With DFT-PBEsol, we obtain for LaPtAl (space group C2/m) (on the lattice of LaNiAl) a bulk modulus B of 118 GPa.

Calculations on tetragonal TiRu<sub>5</sub>Al<sub>4</sub> (space group P4/mmm) with PET-OMat-S (machine-learned potential) yield a bulk modulus B of 196 GPa.

With DFT-r2SCAN, we obtain for tetragonal NiAl<sub>7</sub> (space group I4/mmm) a bulk modulus B of 108 GPa.

Calculations on rhombohedral Mg<sub>5</sub>PbSSe<sub>5</sub> (space group R3) with PET-MAD-S 1.6 (machine-learned potential) yield a bulk modulus B of 43 GPa.

With PET-MAD-S 1.6 (machine-learned potential), we obtain for CdZn2HgTe4 (space group I-4) a bulk modulus B of 43 GPa.

With rVV10, we obtain for C5H4F2OS2 (space group C2/c) a bulk modulus B of 10 GPa.

Calculations on LaInSe2 (space group R3m) with PET-OMAD-S (machine-learned potential) yield a bulk modulus B of 37 GPa.

Calculations on cubic NpN<sub>2</sub> (space group Fm-3m) with PET-OMat-S (machine-learned potential) yield a bulk modulus B of 228 GPa.

With DFT-PBEsol, we obtain for trigonal Ta<sub>2</sub>TiSiC<sub>4</sub> (space group P3m1) a bulk modulus B of 200 GPa.

Calculations on orthorhombic CrMn<sub>2</sub>Ir<sub>3</sub> (space group Amm2) with MACE-MPA-0 (machine-learned potential) yield a bulk modulus B of 191 GPa.

Calculations on tetragonal La<sub>2</sub>CrAlO<sub>6</sub> (space group P4/mmm) (on the lattice of Ac2CrAlO6) with CHGNet 0.3.0 (machine-learned potential) yield a bulk modulus B of 151 GPa.

With DFT-r2SCAN, we obtain for cubic La<sub>3</sub>RuPb (space group Pm-3m) (on the lattice of La3RuSn) a bulk modulus B of 57 GPa.

With DFT-PBEsol, we obtain for orthorhombic Li<sub>2</sub>SnS<sub>2</sub>Se (space group Cmc2<sub>1</sub>) a bulk modulus B of 31 GPa.

Calculations on orthorhombic Cr<sub>3</sub>Au<sub>5</sub> (space group Cmmm) with PET-OMat-S (machine-learned potential) (remark: not the ground state) yield a bulk modulus B of 118 GPa.

With DFT-r2SCAN, we obtain for cubic Ta<sub>6</sub>NiAl (space group Pm-3) a bulk modulus B of 199 GPa.

Calculations on tetragonal SrIn<sub>2</sub>S<sub>4</sub> (space group I422) with DFT-PBEsol yield a bulk modulus B of 35 GPa.

With PET-OMat-S (machine-learned potential), we obtain for tetragonal Fe<sub>5</sub>Pt<sub>4</sub>Ni (space group P4/mmm) a bulk modulus B of 209 GPa.

With DFT-HSE06, we obtain for hexagonal ScNi<sub>3</sub>Ga<sub>2</sub> (space group P6<sub>3</sub>/mmc) a bulk modulus B of 143 GPa.

Calculations on rhombohedral BeHg<sub>3</sub>S<sub>2</sub>Se<sub>2</sub> (space group R3m) with PET-OMAD-S (machine-learned potential) yield a bulk modulus B of 56 GPa.

With PET-OMat-S (machine-learned potential), we obtain for SrFeBi2O6 (space group R3) a bulk modulus B of 107 GPa.

With DFT-HSE06, we obtain for rhombohedral Hf<sub>4</sub>Mo (space group R-3m) (on the lattice of Ta4Mo) a bulk modulus B of 221 GPa.

With PET-OMAD-S (machine-learned potential), we obtain for In8Ga3 (space group C2/m) (remark: doubtful: it relaxed to a cell whose proportions differ from the given one's by over 8%) a bulk modulus B of 44 GPa.

Calculations on monoclinic Fe<sub>2</sub>Li<sub>6</sub>CuAg (space group Cm) with PET-OMat-S (machine-learned potential) yield a bulk modulus B of 33 GPa.

In the lab, Ta0.6W0.4 (alloy, Im-3m) shows a bulk modulus of 237.9 GPa (298 K, ultrasonic pulse superposition). Calculations on tetragonal Ta<sub>3</sub>W<sub>2</sub> (space group I4/mmm) with EAM (force field) yield a bulk modulus B of 229 GPa.

With DFT-r2SCAN, we obtain for orthorhombic ZrIrSi (space group Pnma) (on the lattice of NbIrSi) a bulk modulus B of 300 GPa.

With DFT-PBEsol, we obtain for cubic NbAu<sub>7</sub> (space group Fm-3m) (remark: doubtful: the cells may be in different spin or electronic states, so their differences needn't come from the stated change) a bulk modulus B of 178 GPa.

Calculations on hexagonal MnGa<sub>2</sub>Al<sub>6</sub> (space group P-62m) with PET-OMat-S (machine-learned potential) yield a bulk modulus B of 85 GPa.

Calculations on tetragonal LiLuH<sub>4</sub> (space group I4<sub>1</sub>/a) with PET-MAD-S 1.6 (machine-learned potential) yield a bulk modulus B of 54 GPa.

With PET-OMat-S (machine-learned potential), we obtain for tetragonal GaCu<sub>2</sub>Ag (space group P4/mmm) a bulk modulus B of 108 GPa.

With PET-OMat-S (machine-learned potential), we obtain for orthorhombic LaScPtCoZn<sub>4</sub> (space group Amm2) a bulk modulus B of 82 GPa.

Calculations on orthorhombic IrCo<sub>5</sub>Al<sub>6</sub> (space group Cmmm) with SevenNet-l3i5 (machine-learned potential) yield a bulk modulus B of 202 GPa.

Calculations on Ce4CuPt3In2 (space group Amm2) with PET-OMat-S (machine-learned potential) yield a bulk modulus B of 85 GPa.